At the HSEsol level, Nb3TiMo4 [No. 123] shows a lowest zone-centre optic mode frequency (negative when imaginary) of 41.82 1/cm.
According to r2SCAN+D3(BJ), eta-Hf3N2 has a lowest zone-centre optic mode frequency (negative when imaginary) of 96.13 1/cm.
At the HSE06 level, BaLa2O2 [I4/mmm] shows an average DOS within approximately ±0.2 eV of the Fermi level of 0.689 states/eV per atom, an arithmetic mean of the Voigt and Reuss shear moduli of 10.90 GPa, a VRH Young's modulus of 28.89 GPa, a stiffness matrix element C11 of 68.74 GPa, a stiffness matrix element C12 of 5.06 GPa and a stiffness matrix element C13 of 14.26 GPa.
At the rev-vdW-DF2 level, V4MoAl [No. 123] shows an average DOS within approximately ±0.2 eV of the Fermi level of 0.829 states/eV per atom.
At the r2SCAN level, Sr2RuN2 [No. 139] shows a volume per atom of 19.3 Å3/atom.
According to BEEF-vdW, PtAsS [No. 31] has a volume per atom of 19.3 Å3/atom.
At the HSE06 level, antiperovskite potassium auride oxide shows a calculated band gap Eg of 1.50 eV.
At the PBEsol level, Li3Ag3In2Al4Se12 [No. 82] shows a highest Γ-point phonon frequency of the simulation cell of 376.8 1/cm, an Ag3InAl2Se6–Li3InAl2Se6 mixing energy (I-4 endmembers as reference) of -2.612 meV per atom and a mh* (harmonic average over directions) of 0.489 m₀.
According to rev-vdW-DF2, α-yttrium dicarbide (+2% (001) biaxial strain, out-of-plane dimension fixed) has an average DOS within approximately ±0.2 eV of the Fermi level of 0.263 states/eV per atom, an average vF of 9.184 10⁵ m/s, a strain-induced change in total energy of 8.631 meV per atom and a mean in-plane stress σ∥ (positive = tensile) of 4.773 GPa.
At the r2SCAN level, CaGeO [No. 129] shows a volume per atom of 16.7 Å3/atom.
At the HSE06 level, Hg2Al [No. 11] (remark: doubtful: it relaxed to a cell whose proportions differ from the given one's by over 8%) shows a formation enthalpy of 0.09 eV/atom.
According to WC+SOC, WRh2Al [No. 123] has an average DOS within approximately ±0.2 eV of the Fermi level of 0.315 states/eV per atom and an average vF of 5.823 10⁵ m/s.
At the PET-OMat-S (machine-learned potential) level, Cs2Na3LiSbAs [Pm] shows a bulk modulus B of 12 GPa.
At the HISS level, CaZnGa2Al [No. 119] ((001) biaxial strain, ε = -1.5%) (remark: without LO-TO splitting) shows a maximum zone-center phonon frequency (no LO-TO splitting) of 287 1/cm.
At the HSE06 level, BiNbO4 (bismuth orthoniobate) [No. 13] shows a calculated band gap Eg of 3.32 eV. In experiments on BiNbO4 (Pnna), the optical gap is 3.08 eV (at an unstated temperature, by diffuse reflectance, on a polycrystal).
At the r2SCAN level, CsHSe [P21/m] shows a conduction-band effective mass of 0.38 m₀.
According to LDA, V2ZrS5Te [P3m1] has an average DOS within approximately ±0.2 eV of the Fermi level of 0.684 states/eV per atom, a spin polarization near the Fermi level of -31.11 % and a highest spin moment of any atom of 0.644 μB.
According to r2SCAN-L, SnN [No. 189] has a volume per atom of 14.5 Å3/atom.
At the r2SCAN level, IrPdCuGa [No. 216] (at a pressure of 2.5 GPa) shows a volume per atom of 13.3 Å3/atom.
At the SevenNet-l3i5 (machine-learned potential) level, Au2Ag3 [No. 166] shows a formation enthalpy of -0.04 eV/atom.
According to PET-OMat-S (machine-learned potential), Ba2Cu2CoO2S2 [No. 139] (at a pressure of 9 GPa) (remark: doubtful: it relaxed to a cell whose proportions differ from the given one's by over 8%) has a lowest zone-centre optic mode frequency (negative when imaginary) of 65.70 1/cm.
According to CHGNet 0.3.0 (machine-learned potential), CoSn2 (cobalt distannide) [No. 140] (uniaxially strained by -1.5% along [110]) (remark: without LO-TO splitting) has a maximum zone-center phonon frequency (no LO-TO splitting) of 125 1/cm.
At the PBEsol level, Sc2TiNb3Mo3Ga3 [No. 35] (remark: doubtful: it relaxed to a cell whose proportions differ from the given one's by over 8%) shows a bulk modulus B of 147 GPa.
At the EAM (force field) level, Ti3MoCu2 [No. 164] shows a volume per atom of 15.7 Å3/atom.